Calculated properties

Q: What does rev-vdW-DF2 give for Li2InAlS2Se2 in P1?
A: The ΔH_f is -1.1 eV atom⁻¹.

In the lab, TaGe2 (P6222) at ambient pressure shows a volume of 15.79 Å³/atom (diffraction).
Task: estimate the GGA-PBEsol result for C40 TaGe2 (at a pressure of 5 GPa).
Answer: V/N 15 Å³/atom

Q: What does GGA-PBEsol give for tetragonal SrGaN (strontium gallium nitride) in P4/nmm, no. 129 (uniaxial strain ∥ [100]: -2%)?
A: The frequency of the lowest Γ-point optical mode (negative values denote imaginary frequencies) is 65.46 1/cm.

Q: What does vdW-DF3-opt1 give for InGa3Sb4 in P3m1?
A: The ΔH_f is -0.1 eV atom⁻¹.